Simulation summary

With LDA, we obtain for HfMo4Sc (F-43m) a ΔEf of -0.09 eV/atom.
With PBEsol, we obtain for BaO6PPd (P312) a ΔEf of -1.70 eV/atom.
Calculations on AuNiTe (F-43m) with RPA@r2SCAN yield a ΔEf of 0.01 eV/atom.
Calculations on NbP2Ti (P-3m1) with PBEsol+SOC yield a ΔEf of -1.08 eV/atom.
Calculations on CrMo (Fd-3m) with PBEsol yield a ΔEf of 0.09 eV/atom.
Calculations on PdPtZnZr (F-43m) with r2SCAN yield a ΔEf of -0.82 eV/atom.
Calculations on CaIn2O4 (P21/m) with r2SCAN yield a ΔEf of -2.17 eV/atom.
Calculations on Hg2In2Sr (I4/mmm) with HSE06 yield a ΔEf of -0.40 eV/atom.
Calculations on Ge2Se6Sn (C2/m) with optB88-vdW (remark: doubtful: it includes the strain energy of another functional's geometry) yield a ΔEf of -0.18 eV/atom.
Calculations on ScIn2N3 (Imm2) with PBEsol yield a ΔEf of -0.59 eV/atom.
Calculations on SnC2N2Se2 (P-1) with rev-vdW-DF2 (remark: doubtful: it includes the strain energy of another functional's geometry) yield a ΔEf of 0.24 eV/atom.
Calculations on GeSi13 (R3m) with r2SCAN yield a ΔEf of 0.00 eV/atom.
With r2SCAN+rVV10, we obtain for PdSn2 (Pnnm) a ΔEf of -0.35 eV/atom. In experiments on PdSn2 (I41/acd), the formation enthalpy is -150 kJ/mol (at 300 K, by direct drop calorimetry).
Calculations on Ru2CuNi (P4mm) with r2SCAN yield a ΔEf of 0.16 eV/atom.
With r2SCAN+rVV10, we obtain for F6Ni2Sr (P-31m) a ΔEf of -2.92 eV/atom.
With TM, we obtain for BaMg4Sr (Imm2) (remark: doubtful: it includes the strain energy of another functional's geometry) a ΔEf of -0.03 eV/atom.
Calculations on AsBi2In4Sb (I-4) with PBEsol yield a ΔEf of -0.03 eV/atom.
With PBEsol, we obtain for Al2NbS8Ta (Immm) a ΔEf of -0.90 eV/atom.
With SevenNet-l3i5 (machine-learned potential), we obtain for AgAu3Li4Se4 (C2/m) a ΔEf of -0.66 eV/atom.
With r2SCAN, we obtain for AuBaZn2 (R-3m) a ΔEf of -0.42 eV/atom.
With MS-PBEl, we obtain for MgZn4O5 (I-4m2) a ΔEf of -1.58 eV/atom.
Calculations on BaZrO3 (I4/mcm) with MACE-MPA-0 (machine-learned potential) yield a ΔEf of -3.38 eV/atom. Experimentally, BaZrO3 (Pm-3m) has a formation enthalpy of -1779.5 kJ/mol (298 K).
With HSE06, we obtain for Al2BGa2Sb5 (R3m) (remark: doubtful: it includes the strain energy of another functional's geometry) a ΔEf of -0.03 eV/atom.
With optB88-vdW, we obtain for LaN (P63/mmc) a ΔEf of -1.32 eV/atom. As measured, LaN (Fm-3m) has a formation enthalpy of -72 kcal/mol (298 K).
With PET-MAD-S 1.6 (machine-learned potential), we obtain for F2MgSSr (P4mm) a ΔEf of -3.25 eV/atom.
Calculations on AuInZr (P6_3mc) with PBEsol yield a ΔEf of -0.50 eV/atom.
Calculations on Ge4SiSn3 (Amm2) with AM05 yield a ΔEf of 0.09 eV/atom.
With WC, we obtain for C5Mo2NbW2 (P3m1) (remark: doubtful: it includes the strain energy of another functional's geometry) a ΔEf of -0.26 eV/atom.
With HSE06, we obtain for VSbO5 (C2/c) a ΔEf of -1.86 eV/atom.
With vdW-DF-C09, we obtain for MgO6Sc2Si (R3) (remark: doubtful: it includes the strain energy of another functional's geometry) a ΔEf of -3.49 eV/atom.
With LDA, we obtain for cubic BaNbO3 (remark: doubtful: it includes the strain energy of another functional's geometry) a ΔEf of -3.23 eV/atom.
Calculations on Au6SnW (P4/mmm) with PBEsol yield a ΔEf of 0.27 eV/atom.